* AgTiF<sub>6</sub> in P-1, no. 2: r2SCAN+U+rVV10 calculated VBM–CBM gap 1.0 eV
* MnFeGa in Pnma, no. 62: DFT (r2SCAN) net spin moment 1.9 Bohr magnetons per atom
* Ba2NbVO6 in I4/mmm: PBEsol+DMFT at 600 K percentage of magnetic-ion-derived states at the poorer edge of the DMFT gap E<sub>g</sub>, reported as 0 if E<sub>g</sub> is zero or set by a wide band 80 %
* MgGaAlTe<sub>4</sub> in I-4, no. 82: AFQMC on cohesion (against r2SCAN+rVV10) AFQMC correction to the cohesive energy -0.12 eV per atom
* Y<sub>3</sub>Ni<sub>3</sub>Ga<sub>8</sub> in Cm, no. 8, (51-2) surface, spin-paired calculation: DFT (r2SCAN) surface energy per unit area 1.2 J/m²
* ZnAlON in Pmc2<sub>1</sub>, no. 26: DD-r2SCANH with spin-orbit coupling calculated VBM–CBM gap 4.4 eV
* TcP<sub>3</sub> in Pnma, no. 62: DFT (r2SCAN) net spin moment 0.0 Bohr magnetons per atom
* olivine-type Mg<sub>2</sub>SiSe<sub>4</sub>: diffusion Monte Carlo on cohesion (with LDA's fixed nodes, against r2SCAN) DMC correction to E<sub>coh</sub> -0.01 eV per atom
* InSnTe in R-3m: r2SCAN+rVV10 net spin moment 0.0 Bohr magnetons per atom
* Co<sub>2</sub>AlGe in Fm-3m, no. 225, (110) surface: DFT (r2SCAN) E<sub>vac</sub> − E<sub>F</sub> 4.7 eV
* tetragonal AgInS<sub>2</sub>, (110) surface: DFT (r2SCAN) surface energy per unit area 0.5 J/m²
* CaCu2Sn2 in C2/m: DFT (r2SCAN) net spin moment 0.0 Bohr magnetons per atom
* LaMg2Ni9 in R-3m, (01-12) surface: DFT (r2SCAN) surface energy per unit area 1.8 J/m²
* ScAl3N4 in Cm: r2SCAN, quasi-harmonic to first order mean linear thermal expansion coefficient at 300 K from r2SCAN 3.3 ×10⁻⁶ K⁻¹, mean α<sub>L</sub> (r²SCAN, 300–1000 K) 5.1 ×10⁻⁶ K⁻¹, average Grüneisen parameter at 300 K (r2SCAN) 0.76, α<sub>V</sub> B<sub>T</sub> (300 K, r²SCAN) 1.80 MPa/K
* NaHoCl4 in P2/c, (11-1) surface: r2SCAN+rVV10 surface energy per unit area 0.3 J/m²
* Cs<sub>2</sub>LiScCl<sub>6</sub> in R-3m, no. 166: hybrid DFT (HSE06) calculated VBM–CBM gap 5.4 eV
* ordered ZnSnSb<sub>0.5</sub>As<sub>1.5</sub> in C2, no. 5: r2SCAN+rVV10 ΔE<sub>f</sub> -0.2 eV per atom
* YPt5Al2 in I4/mmm: DFT (r2SCAN) calculated VBM–CBM gap 0.0 eV
* FeRhO4 in Cmmm: DFT (r2SCAN) ΔE<sub>f</sub> -1.1 eV per atom
* Ag<sub>5</sub>Hg<sub>4</sub>P<sub>8</sub>Cl<sub>5</sub> in C2/m, no. 12: DFT (r2SCAN) bulk modulus K 59 GPa
* Fe<sub>3</sub>Ga<sub>3</sub>Si<sub>2</sub> in P-1, no. 2: DFT (r2SCAN) site magnetic moment (max.) 1.93 μB, saturation magnetisation μ_0M_s 0.00 T, magnitude of the spin polarization at the Fermi level 0.00 %, energy of the lowest non-ferromagnetic order relative to the ferromagnetic state -30 meV per magnetic atom
* NdNiGe<sub>2</sub> in Cmcm, no. 63: r2SCAN+DMFT at 600 K with a fixed double counting, paramagnetic (remark: 4f levels left out; 4f moments left out) DMFT bandgap E<sub>g</sub> in the PM phase 0.0 eV, m*/m<sub>band</sub> (DMFT) 1.12, linear specific-heat coefficient γ (DMFT, per f.u.) 4.4 mJ/(mol K²), maximum instantaneous local moment along a single axis (DMFT) 0.98 μB, largest PM-state long-lived site magnetic moment along one axis calculated with DMFT 0.06 μB
* Ag<sub>2</sub>AlBS<sub>4</sub> in I-4, no. 82: DFT (r2SCAN) shear modulus 23 GPa, Young modulus 64 GPa
* ScNiGa<sub>2</sub> in Cmcm, no. 63: DFT (r2SCAN) mean atomic volume 15 A^3/atom [lab value: volume 15.59 Å³/atom (diffraction)]